## NaFeO3 in R-3, #148
r2SCAN results
theoretical smallest direct gap: 1.494 eV

## Al5NPAs3 in Imm2, #44
HSE06 results
theoretical smallest direct gap: 1.765 eV

## Ca2PtO4 in Cmmm, #65, 12 GPa
WC results
theoretical smallest direct gap: 1.754 eV

## Mg2Zn2S2TeSe in Pm, #6
HSE06 results
theoretical smallest direct gap: 2.066 eV
median energy of the optical transitions: 6.902 eV

## Lu2S3 in Pnma
HSEsol results
theoretical smallest direct gap: 1.354 eV

## SiCl4 in I-43m, #217, 0.5 GPa
HSE06+D3 results
theoretical smallest direct gap: 7.564 eV
hole mass (harmonic mean over directions): 2.100 m_e
median energy of the optical transitions: 12.06 eV

## La2GeCl2 in R-3m
r2SCAN+D3(BJ) results
theoretical smallest direct gap: 0.709 eV

## Cs4Ca2Cl4IBr3 in Amm2, +0.5% uniaxial strain along [010]
HSE06 results
theoretical smallest direct gap: 5.451 eV
energy relative to the unstrained cell: 0.056 meV/atom
uniaxial stress, positive in tension: 0.132 GPa

## GaS in R-3m, +2% biaxial strain in the (10-10) plane, other dimensions held
HSE06+D3 results
theoretical smallest direct gap: 2.537 eV
hole mass (harmonic mean over directions): 0.613 m_e
energy relative to the unstrained cell: 3.743 meV/atom
mean in-plane stress, positive in tension: 1.789 GPa
lab value: GaS (3-layer polytype, R-3m): band gap 2.55 eV (film, room-temperature photoluminescence)

## Ca3Ga3Si2SbO14 in P321, +3% biaxial strain in the (0001) plane, other dimensions held
HSE06 results
theoretical smallest direct gap: 5.253 eV
hole mass (harmonic mean over directions): 3.420 m_e
energy relative to the unstrained cell: 15.24 meV/atom
mean in-plane stress, positive in tension: 6.385 GPa

## BaLa2PdO5 in P4/mbm
HSE06 results
theoretical smallest direct gap: 4.357 eV
median energy of the optical transitions: 9.153 eV

## MgCdTe2 in P-4m2, #115
rMGGAC results
theoretical smallest direct gap: 2.869 eV

## InGaAl4Sb4P2 in Cm, #8
B3PW91 results
theoretical smallest direct gap: 1.175 eV
median energy of the optical transitions: 4.875 eV

## Li2AgAsI6 in R-3, at 4 GPa
HSE06 results
theoretical smallest direct gap: 2.726 eV
hole mass (harmonic mean over directions): 0.499 m_e

## Rb2GeClBr5 in I4mm, #107, (001) plane strained biaxially by +2.4%
HSE06 results
theoretical smallest direct gap: 2.270 eV

## C3H3N7S3 in P-1, #2, 3 GPa
HSE06+D3 results
theoretical smallest direct gap: 1.474 eV

## Pb3CdSnTe5 in R3m, #160, (0001)-plane biaxial strain: +1.6%, cell clamped out of plane
PBEsol results
theoretical smallest direct gap: 0.508 eV

## YSeS in Cm, #8
HSE06 results
theoretical smallest direct gap: 2.766 eV

## S in C2/c, #15
DD-RSH-CAM results
theoretical smallest direct gap: 3.545 eV

## Ba2LaNbO6 in C2/m, #12, shear strain of +4.5% between the [010] and [100] directions
TPSS results
theoretical smallest direct gap: 3.346 eV

## Ba3V2O8 in R-3m, #166, uniaxial strain ε = +1% along [1-100]
WC results
theoretical smallest direct gap: 3.872 eV
lab value: unstrained Ba3V2O8 (rhombohedral, R-3m): optical gap 4.0 eV (fundamental absorption boundary, optical absorption)

## C5H5BrNO4Re in P-1
CAM-B3LYP results
theoretical smallest direct gap: 7.303 eV

## Au2ZnSiSe4 in Pmn2_1, #31, uniaxial strain ε = -2% along [001]
r2SCAN results
theoretical smallest direct gap: 1.298 eV

## Ag2ZnF4 in I4/mmm, #139
SG4 results
theoretical smallest direct gap: 1.226 eV

## Ca2SnGeO6 in I4/m, #87, in the unit cell of Ca2TiGeO6
PBEsol results
theoretical smallest direct gap: 2.860 eV

## LaScH2ClI3 in P3m1, #156
rVV10 results
theoretical smallest direct gap: 1.678 eV

## Sr2Ca2AsBiO in I4mm, #107, (110) plane strained biaxially by +3%
HSE06 results
theoretical smallest direct gap: 1.673 eV
median energy of the optical transitions: 4.299 eV

## C5H4F2OS2 in C2/c, +1.5% biaxial strain in the (100) plane, other dimensions held
r2SCAN+rVV10 results
theoretical smallest direct gap: 3.536 eV

## Mg4SSe3 in Amm2, #38
DD-r2SCANH results
theoretical smallest direct gap: 4.528 eV

## Ca3In3Sn2VO14 in P321
r2SCAN results
theoretical smallest direct gap: 1.868 eV

## ZnS in P6_3/mmc, #194
HSE12 results
theoretical smallest direct gap: 3.406 eV
median energy of the optical transitions: 7.758 eV
lab value: ZnS (zinc-blende, F-43m): band gap 3.67 eV (298 K, direct, optical absorption)

## Na4Au2I5Cl in C2/m
HSE06 results
theoretical smallest direct gap: 2.288 eV
hole mass (harmonic mean over directions): 0.650 m_e